Calculated properties

According to GGA-PBEsol, tetragonal SnP has a density of states within about 0.2 eV of the Fermi energy of 0.261 states/eV per atom and a Fermi-surface average of v_F of 13.09 10⁵ m/s. At the vdW-DF-cx level, an isolated sheet of WTaS₄ shows a density of states within about 0.2 eV of the Fermi energy of 0.421 states/eV per atom. At the HSE06 level, monoclinic ordered Hf₀.₂₅Zr₀.₇₅O₂ (Cm) shows a computed smallest direct gap of 6.449 eV. According to WC, cubic ordered KBr₀.₇₅Cl₀.₂₅ (Im3̄m) has an effective mass of electrons of 0.33 m_0. According to GGA-PBE, tetragonal ordered In₀.₂₅Ga₀.₂₅Al₀.₅N (P4̄2m) has an average volume per atom of 12.3 Å^3/atom. According to SevenNet-l3i5 (machine-learned potential), rhombohedral La₂FeAlO₆ (R3̄) (biaxial ε_∥ = +1.5%, (0001) plane) has a strain energy of 5.550 meV/atom and an average in-plane stress (tensile positive) of 4.982 GPa. According to GGA-PBEsol, rhombohedral TiGaO₃ (R3c) has a density of states within about 0.2 eV of the Fermi energy of 0.561 states/eV per atom, a near-E_F spin polarization of 96.52 % and a maximum site-projected spin moment of 0.652 μ_B. At the GGA-PBEsol level, trigonal ordered In₀.₂₅Ga₀.₆₂₅Al₀.₁₂₅P (P3m1) shows a length of lattice vector a of 3.910 angstrom, a unit-cell edge length c of 25.87 angstrom, a density ρ of 4.136 g/cm^3, a nearest-neighbor distance averaged over all atoms of 2.387 angstrom, a smallest first-neighbour distance of phosphorus of 2.350 angstrom and a first-shell P bond distance (max.) of 2.540 angstrom. According to rVV10, WTa3Se4Te4 (P3m1) has an enthalpy of formation of -0.37 eV atom⁻¹. At the revPBE+D3 level, monoclinic ordered GaAs₀.₅P₀.₅ (Cm) (uniaxial strain ε = +2% along [001]) shows an effective mass of electrons of 0.08 m_0. According to GGA-PBE, monoclinic La₂Ru₃Fe₃Si₄ (P2/m) (uniaxial strain ε = -1% along [010]) has a magnetic moment of 0.35 μB per atom. According to PET-OMAD-S (machine-learned potential), orthorhombic ordered Ga₀.₅Al₀.₅P (Ima2) has an energy relative to the P4̄m2 ordering of -0.572 meV/atom. According to MACE-MPA-0 (machine-learned potential), rhombohedral GaAlO₃ (R32) (biaxial ε_∥ = -2%, (0001) plane) has an average volume per atom of 9.1 Å^3/atom. According to LDA, rhombohedral ordered Cd₀.₅Hg₀.₅Se₀.₅Te₀.₅ (R3m) (uniaxial strain ε = +1% along [0001]) has an average volume per atom of 30.9 Å^3/atom. At the HSE06@PBE level, an isolated sheet of MoTe₂ shows a computed smallest direct gap of 1.652 eV. At the PET-MAD-S 1.6+D3(BJ) (machine-learned potential) level, rhombohedral ordered Ga₀.₁₂₅Al₀.₈₇₅P (R3m) (+2% biaxial (112̄0) strain at constant perpendicular cell length) shows a strain energy of 9.937 meV/atom and an average in-plane stress (tensile positive) of 3.742 GPa. Experiment gives BN (F-43m) an electronic permittivity of 4.46 and a refractive index of 2.12 (cubic). Experiment gives BN (hexagonal layered (hBN), P63/mmc) a size of the birefringence of 0.9 (single crystal, at 250 nm, optically negative, imaging spectroscopic ellipsometry). According to LDA, BN (F-43m) has a mean electronic dielectric constant ε_∞ of 4.560, a zero-frequency electronic refractive index (directional average) of 2.135 and a birefringence n_∥ − n_⊥ relative to the optic axis of 0.000. In the lab, CdS (P63mc) shows a shear modulus of 15 GPa (hexagonal, polycrystal, 293 K), a Young's modulus of 45 GPa, a C11 of 83.1 GPa (single crystal, 298 K), a C12 of 54.6 GPa (hexagonal, single crystal, 298 K), a C13 of 46.2 GPa (hexagonal, single crystal) and a C33 of 93.8 GPa (hexagonal, class 6mm). According to PET-OMAD-S+D3(BJ) (machine-learned potential), hexagonal CdS has a modulus of rigidity (Hill average) of 15.38 GPa, an aggregate Young's modulus Y (VRH) of 42.75 GPa, a c11 of 86.08 GPa, a c12 of 57.96 GPa, a c13 of 49.43 GPa and a c33 of 98.40 GPa. According to SevenNet-l3i5 (machine-learned potential), ZrHf3Si2Ge2 (Pm) has a modulus of rigidity (Hill average) of 55.48 GPa, an aggregate Young's modulus Y (VRH) of 144.7 GPa, a Poisson's ratio ν_H in the Hill approximation of 0.304, a polycrystalline longitudinal elastic wave velocity v_l of 4.545 km s⁻¹, a polycrystalline transverse sound velocity of 2.411 km s⁻¹ and a Debye temperature Θ_D from the average sound velocity of 306.1 K. According to GGA-PBE, GaAlNP (P3m1) (-2.4% uniaxial strain along [11-20]) has an average volume per atom of 15.9 Å^3/atom. At the SevenNet-l3i5 (machine-learned potential) level, tetragonal NbZr₂O₆ (I4/mmm) shows an average volume per atom of 11.2 Å^3/atom. At the rev-vdW-DF2 level, orthorhombic PbBr₂ (Cmce) (remark: doubtful: a label or description may not fit the structure that was computed; without LO-TO splitting) shows a highest optical phonon frequency at Γ of 144 1/cm. At the PET-OMat-S (machine-learned potential) level, trigonal TiHfCN (P3m1) shows a K_0 of 210 GPa. Experiment gives GeO2 (P42/mnm) a band gap of 4.68 eV (rutile). According to HSE06, argutite (GeO₂) has a computed smallest direct gap of 3.545 eV. At the PET-OMat-S (machine-learned potential) level, cubic Mg₂Pb (Fm3̄m) (uniaxial strain ε = -1.5% along [001]) (remark: without LO-TO splitting) shows a highest optical phonon frequency at Γ of 201 1/cm. At the HSE06@PBE level, triclinic ordered Sn₀.₂₅Ge₀.₂₅Si₀.₅O₂ (P1) (biaxial ε_∥ = +1.2%, (001) plane) shows a computed energy band gap of 5.05 eV. According to PET-OMat-S (machine-learned potential), orthorhombic TiMoCo (Ima2) (+2.4% biaxial (100) strain at constant perpendicular cell length) has a strain energy of 21.12 meV/atom and an average in-plane stress (tensile positive) of 9.401 GPa. According to GGA-PBEsol, rhombohedral TaZrSi₂ (R3̄m) (biaxial ε_∥ = +1%, (0001) plane) has a N(E_F) of 0.584 states/eV per atom, a strain energy of 1.036 meV/atom and an average in-plane stress (tensile positive) of 1.015 GPa. At the vdW-DF-cx level, trigonal Pd₄Au₃Ag₂In₃ (P3̄m1) (remark: doubtful: it includes the strain energy of another functional's geometry) shows an enthalpy of formation of -0.28 eV atom⁻¹. According to GGA-PBEsol, orthorhombic FePtPd₂Ni₄ (Pmm2) (biaxial ε_∥ = +1%, (010) plane) has a magnetic moment of 0.80 μB per atom. According to PW91, an isolated sheet of NaSbBr₄ (constrained to the AgSbBr₄ lattice) has an effective mass of electrons of 0.45 m_0. At the GGA-PBEsol level, tetragonal TiTaGe₂ (P4/mmm) shows a basal-plane ρλ of 8.959 10⁻¹⁶ Ω m² and a ρλ along the c-axis of 9.600 10⁻¹⁶ Ω m².